First-principles data

At the MACE-MPA-0 (machine-learned potential) level, WCu2 (space group P6/mmm) (on the lattice of TiCu2) (remark: without LO-TO splitting) shows a highest zone-center phonon of 237 cm⁻¹.

According to PBEsol, Sr2ScNbO6 (space group Fm-3m, #225) (remark: without LO-TO splitting) has a highest zone-center phonon of 852 cm⁻¹.

According to PBEsol, BeHg3S4 (space group I-42m, #121) (remark: without LO-TO splitting) has a highest zone-center phonon of 506 cm⁻¹.

In the lab, MoSe2 (bilayer, P63/mmc) shows a highest zone-centre phonon of 354 cm⁻¹ (few layers, 2 layers, 4 K, near-resonant Raman). According to rVV10, 3R-MoSe2 (space group R3m) (-1% uniaxial strain along [11-20]) (remark: without LO-TO splitting) has a highest zone-center phonon of 329 cm⁻¹.

At the PBEsol level, RuNi2Ge3 (space group P4/mmm, #123) (remark: without LO-TO splitting) shows a highest zone-center phonon of 246 cm⁻¹.

According to MACE-MPA-0+D3(BJ) (machine-learned potential), Cs4H4TeS3 (space group Cm, #8) (remark: without LO-TO splitting) has a highest zone-center phonon of 4162 cm⁻¹.

According to PBEsol, rock-salt scandium monosulfide (-1.5% uniaxial deformation along [001]) (remark: without LO-TO splitting) has a highest zone-center phonon of 358 cm⁻¹.

According to rev-vdW-DF2, Ba2IrZnN (space group P4/mmm, #123) (-1% uniaxial deformation along [110]) (remark: without LO-TO splitting) has a highest zone-center phonon of 783 cm⁻¹.

At the LDA level, K3SeO4H (space group P-43m, #215) (remark: without LO-TO splitting) shows a highest zone-center phonon of 835 cm⁻¹.

At the PET-OMat-S (machine-learned potential) level, YFe2P2 (space group I4/mmm, #139) (remark: without LO-TO splitting) shows a highest zone-center phonon of 410 cm⁻¹.

At the rVV10 level, Hf2Ti2SSe7 (space group P3m1, #156) (remark: without LO-TO splitting) shows a highest zone-center phonon of 303 cm⁻¹.

At the HISS+SOC level, BaNb2O6 (barium metaniobate) (space group C2/m, #12) (-2.4% [001] uniaxial strain, lateral dimensions fixed) (remark: without LO-TO splitting) shows a highest zone-center phonon of 910 cm⁻¹.

At the HSE06 level, MnIrCoGe (space group F-43m, #216) (at 9 gigapascals) (remark: without LO-TO splitting) shows a highest zone-center phonon of 281 cm⁻¹.

At the PBEsol level, Cd4Se3Te (space group Cm, #8) (remark: without LO-TO splitting) shows a highest zone-center phonon of 179 cm⁻¹.

At the PET-OMat-S (machine-learned potential) level, Be2STe (space group I-42d) (remark: without LO-TO splitting) shows a highest zone-center phonon of 581 cm⁻¹.

According to r²SCAN, Ag2SnGeBr6 (space group R3, #146) (-3% uniaxial deformation along [0001]) (remark: without LO-TO splitting) has a highest zone-center phonon of 201 cm⁻¹.

At the SevenNet-0 (machine-learned potential) level, Cr2AlB (space group P63/mmc, #194) (+1.6% [11-20] uniaxial strain, lateral dimensions fixed) (remark: without LO-TO splitting) shows a highest zone-center phonon of 857 cm⁻¹.

According to r²SCAN, HgZn4Te5 (space group R3m, #160) (at 0.5 gigapascals) (remark: without LO-TO splitting) has a highest zone-center phonon of 197 cm⁻¹.

In the lab, unstrained LiO (P63/mmc) shows a highest zone-centre phonon of 790 cm⁻¹ (powder, Raman). At the PBEsol level, hexagonal lithium peroxide (space group P63/mmc, #194) ((10-10) in-plane biaxial strain of -0.8%) (remark: without LO-TO splitting) shows a highest zone-center phonon of 831 cm⁻¹.

At the PBEsol level, Al3PAsSb (space group C222, #21) (-3% uniaxial deformation along [010]) (remark: without LO-TO splitting) shows a highest zone-center phonon of 395 cm⁻¹.

At the SevenNet-0 (machine-learned potential) level, Zr3Nb3SiAs2 (space group P-62m, #189) (remark: without LO-TO splitting) shows a highest zone-center phonon of 354 cm⁻¹.

According to r²SCAN, Pt4InGa3Ge4 (space group P-43m, #215) (remark: without LO-TO splitting) has a highest zone-center phonon of 205 cm⁻¹.

According to SevenNet-0 (machine-learned potential), TiSiC2 (space group Pmc21) (remark: without LO-TO splitting) has a highest zone-center phonon of 749 cm⁻¹.

At the PBEsol level, Cd3PBrI2 (space group Pm, #6) (with the lattice vectors of Cd3PClI2) (remark: without LO-TO splitting) shows a highest zone-center phonon of 352 cm⁻¹.

Experiment gives CuSbS2 (chalcostibite, Pnma) a highest zone-centre phonon of 335 cm⁻¹ (film, Raman). At the PBEsol level, chalcostibite copper antimony disulfide (-0.5% uniaxial deformation along [001]) (remark: without LO-TO splitting) shows a highest zone-center phonon of 343 cm⁻¹.

According to PBEsol, Rh4Ni2AlIn5 (space group I4/mmm, #139) (remark: without LO-TO splitting) has a highest zone-center phonon of 260 cm⁻¹.

At the PBEsol level, ZrSi2 (zirconium disilicide) (space group Cmcm, #63) ((001) in-plane biaxial strain of -2%) (remark: without LO-TO splitting) shows a highest zone-center phonon of 449 cm⁻¹.

At the r²SCAN level, Sr2BiF2 (space group I4/mmm, #139) (remark: without LO-TO splitting) shows a highest zone-center phonon of 303 cm⁻¹.

According to PBEsol, Ta5V (space group P-3m1, #164) (remark: without LO-TO splitting) has a highest zone-center phonon of 195 cm⁻¹.

Experiment gives BAs (zinc blende, F-43m) at ambient pressure a highest zone-centre phonon of 698 cm⁻¹ (single crystal, 294 K, Raman spectroscopy). According to r²SCAN+D4, c-boron arsenide (at 3 gigapascals) (remark: without LO-TO splitting) has a highest zone-center phonon of 718 cm⁻¹.

According to r²SCAN, VAu4 (space group I4/mmm, #139) (+3% (001) biaxial strain, out-of-plane dimension fixed) (remark: without LO-TO splitting) has a highest zone-center phonon of 222 cm⁻¹.

According to LDA, TiS (titanium monosulfide) (space group P63/mmc, #194) ((10-10) in-plane biaxial strain of -0.8%) (remark: without LO-TO splitting) has a highest zone-center phonon of 380 cm⁻¹.